{"compound": "aluminum orthoniobate (AlNbO₄)", "space_group": "Pnc2", "system": "-2.25% biaxial strain in the (100) plane", "method": "DFT (PBEsol)", "lattice parameter a [Å]": 4.899, "b-axis length [Å]": 4.499, "length of lattice vector c [Å]": 5.326, "crystallographic density D_x [g/cm^3]": 5.202, "average nearest-neighbor distance [Å]": 1.872, "shortest center-to-vertex distance in the Al coordination polyhedron [Å]": 1.841}
{"compound": "disodium disilicate (Na₂Si₂O₅)", "space_group": "Ccc2", "method": "DFT (PBE)", "remark": "doubtful", "direction-averaged hole mass m_h (harmonic mean) [m0]": 3.967}
{"compound": "ferric niobate (FeNbO₄)", "space_group": "F222", "method": "hybrid DFT (HSE06)", "maximum atom-resolved spin moment [μ_B]": 4.150}
{"compound": "Na6AsPS4Se4", "space_group": "P1", "system": "+0.5% biaxial strain in the (001) plane", "method": "DFT (PBEsol)", "mean atomic volume [A^3/atom]": 23}
{"compound": "ordered In₀.₈₇₅Al₀.₁₂₅Sb₀.₈₇₅As₀.₁₂₅", "space_group": "Pm", "method": "DFT (r2SCAN)", "crystallographic density D_x [g/cm^3]": 5.430, "average nearest-neighbor distance [Å]": 2.750, "lattice parameter a [Å]": 7.895, "b-axis length [Å]": 4.573, "length of lattice vector c [Å]": 15.13, "lattice angle β of the conventional cell [°]": 100.1}
{"compound": "ordered In₀.₅Ga₂.₅N₂As", "space_group": "Cm", "method": "DFT (PBEsol)", "remark": "doubtful", "near-Fermi-level density of states (DOS, window half-width ≈ 0.4 eV) [states/eV per atom]": 0.049}
{"compound": "Li₁₃Sn₅", "space_group": "P3̄m1", "system": "+1.6% uniaxial strain along [1-100], other dimensions held", "method": "DFT (r2SCAN)", "average nearest-neighbor distance [Å]": 2.800, "shortest center-to-vertex distance in the Li coordination polyhedron [Å]": 2.763, "maximum first-shell Li–neighbour separation r_max [Å]": 3.420}
{"compound": "ScInAlN₃", "space_group": "P3m1", "system": "+1% biaxial strain in the (0001) plane, other dimensions held", "method": "DFT (PBEsol)", "theoretical lowest direct band-gap energy E_dir [eV]": 2.234}
{"compound": "WMoS2Se2", "space_group": "Cm", "system": "+1.5% biaxial strain in the (100) plane, other dimensions held", "method": "PET-OMAD-S+D3(BJ) (machine-learned potential)", "E(ε) − E(0) [meV per atom]": 6.984, "mean in-plane stress σ_∥ (positive = tensile) [GPa]": 4.115}
{"compound": "ZnCo2Ge", "space_group": "Fm-3m", "method": "vdW-DF-cx", "near-Fermi-level density of states (DOS, window half-width ≈ 0.2 eV) [states/eV per atom]": 0.664, "mean Fermi velocity ⟨v_F⟩ [10⁵ m/s]": 2.603, "near-E_F spin polarization [%]": 11.77, "maximum atom-resolved spin moment [μ_B]": 0.057}
{"compound": "monostrontium ruthenate (SrRuO₃)", "space_group": "Imma", "observed": "SrRuO3 (perovskite, Pnma): ordered moment = 1.4 μB (for Ru, neutron diffraction)", "method": "DFT-LDA", "near-Fermi-level density of states (DOS, window half-width ≈ 0.4 eV) [states/eV per atom]": 0.640, "near-E_F spin polarization [%]": -15.65, "maximum atom-resolved spin moment [μ_B]": 1.063}
{"compound": "NbWV₂O₈", "space_group": "P2/m", "system": "-0.75% uniaxial strain along [100]", "method": "MACE-MPA-0 (machine-learned potential)", "remark": "doubtful: it relaxed to a cell whose proportions differ from the given one's by over 8%", "E(ε) − E(0) [meV per atom]": 0.221, "uniaxial stress σ (positive in tension) [GPa]": -0.809}
{"compound": "rutile (titanium(IV) oxide)", "observed": "C44 = 124 GPa (rutile, 298 K), Poisson's ratio = 0.277 (rutile, single crystal, 298 K, Hill average from single-crystal constants, ultrasonic pulse), longitudinal speed of sound = 9.21 km/s (rutile), transverse speed of sound = 5.04 km/s (rutile, isotropic polycrystalline average), Debye temperature = 781 K (from elastic constants, from Voigt-Reuss-Hill speeds of measured elastic constants)", "method": "MACE-MPA-0 (machine-learned potential)", "elastic constant C44 [GPa]": 109.0, "Poisson's ratio (Voigt–Reuss–Hill average)": 0.278, "longitudinal acoustic velocity (polycrystalline average) [km/s]": 9.019, "transverse acoustic velocity v_T in polycrystalline form [km/s]": 5.003, "Debye temperature from elastic constants [K]": 753.4}
{"compound": "ordered Hf₀.₅Ti₀.₅Se₂", "system": "2D sheet", "method": "DFT (PBE)", "remark": "doubtful", "near-Fermi-level density of states (DOS, window half-width ≈ 0.2 eV) [states/eV per atom]": 0.144}
{"compound": "MgMnZr₂O₆", "space_group": "R3", "method": "PBE+U", "net magnetization [μB/atom]": 0.0}
{"compound": "KNiP3O9", "space_group": "R3", "system": "+1.5% biaxial strain in the (11-20) plane", "method": "CHGNet 0.3.0 (machine-learned potential)", "E(ε) − E(0) [meV per atom]": 1.057, "mean in-plane stress σ_∥ (positive = tensile) [GPa]": 0.764}